## zinc blende gallium(III) arsenide [F4̄3m], uniaxial strain ε = -3% along [001]
GFN1-xTB (tight binding) results
remark: without LO-TO splitting
highest zone-center phonon: 217 cm⁻¹
measured: unstrained GaAs (F-43m): highest zone-centre phonon = 267.5 cm⁻¹ (zone-centre TO phonon)

## VHfCN [P4/mmm]
PBEsol results
remark: without LO-TO splitting
highest zone-center phonon: 650 cm⁻¹

## titanium orthosilicate (TiSiO₄) [F4̄3m]
SevenNet-l3i5+D3(BJ) (machine-learned potential) results
remark: without LO-TO splitting
highest zone-center phonon: 1044 cm⁻¹

## GeSi₂ [Imm2]
Tersoff (force field) results
remark: without LO-TO splitting
highest zone-center phonon: 514 cm⁻¹

## Li₃LaBi₂ intermetallic [P3̄m1], ε_biax = -2% in the (0001) plane
PBEsol results
remark: without LO-TO splitting
highest zone-center phonon: 383 cm⁻¹

## WTeSe, two-dimensional structure
PET-OMat-S (machine-learned potential) results
remark: without LO-TO splitting
highest zone-center phonon: 275 cm⁻¹

## Zn₄ZrSb₂As₂ [P4/mmm]
PBEsol results
remark: without LO-TO splitting
highest zone-center phonon: 214 cm⁻¹

## Ta₂Ru₂CN₃ [P3m1]
MACE-MPA-0 (machine-learned potential) results
remark: without LO-TO splitting
highest zone-center phonon: 545 cm⁻¹

## Al2TeSe [P-6m2]
PET-OMAD-S+D3(BJ) (machine-learned potential) results
remark: without LO-TO splitting
highest zone-center phonon: 445 cm⁻¹

## Pt₃Fe intermetallic [Pm3̄m], lattice fixed to that of Co₃Fe
EAM (force field) results
remark: without LO-TO splitting
highest zone-center phonon: 296 cm⁻¹

## SnSiGe₂O₈ [P2/m], [001], [010] shear strain component = +1.12%
rigid-ion Morse (force field) results
remark: without LO-TO splitting
highest zone-center phonon: 957 cm⁻¹

## chromium(VI) oxide (CrO₃) [Ama2], uniaxial strain ε = -0.75% along [001]
PBE+D3(BJ) results
remark: without LO-TO splitting
highest zone-center phonon: 1049 cm⁻¹

## barium dihydride (BaH₂) [Fm3̄m]
PBE results
remark: without LO-TO splitting
highest zone-center phonon: 742 cm⁻¹

## RhCuAl₄ intermetallic [P4/mmm]
MACE-MPA-0 (machine-learned potential) results
remark: without LO-TO splitting
highest zone-center phonon: 346 cm⁻¹

## MgTiO3 [I4/mcm]
PBE results
remark: without LO-TO splitting
highest zone-center phonon: 860 cm⁻¹
measured: MgTiO3 (R-3): highest zone-centre phonon = 714 cm⁻¹ (powder, 293 K, Raman spectroscopy)

## hcp Cu [P63/mmc]
GFN1-xTB (tight binding) results
remark: without LO-TO splitting
highest zone-center phonon: 148 cm⁻¹

## InGaPSb [P3m1], on the lattice of InGaAsSb
PET-OMat-S (machine-learned potential) results
remark: without LO-TO splitting
highest zone-center phonon: 286 cm⁻¹

## hafnium tantalum oxide (HfTaO₄) [I4₁/a]
MACE-MPA-0 (machine-learned potential) results
remark: without LO-TO splitting
highest zone-center phonon: 662 cm⁻¹

## Al₂Cu intermetallic [P4/mmm]
EAM (force field) results
remark: without LO-TO splitting
highest zone-center phonon: 328 cm⁻¹

## SiGe [I4̄m2], ε_biax = -2.4% in the (001) plane
PET-OMAD-S (machine-learned potential) results
remark: without LO-TO splitting
highest zone-center phonon: 481 cm⁻¹
measured: Si0.5Ge0.5 (diamond-type random alloy, Fd-3m): highest zone-centre phonon = 490 cm⁻¹ (film, 300 K, Raman scattering)

## In₆P₄SbAs [Cm]
PBEsol results
remark: without LO-TO splitting
highest zone-center phonon: 323 cm⁻¹

## CdZnSSe [P3m1]
PBE results
remark: without LO-TO splitting
highest zone-center phonon: 280 cm⁻¹

## GaCu2InO4 [P-3m1]
MACE-MPA-0 (machine-learned potential) results
remark: without LO-TO splitting
highest zone-center phonon: 658 cm⁻¹

## HfTi3O8 [P-4m2], on the lattice of HfZr3O8
PBEsol results
remark: without LO-TO splitting
highest zone-center phonon: 633 cm⁻¹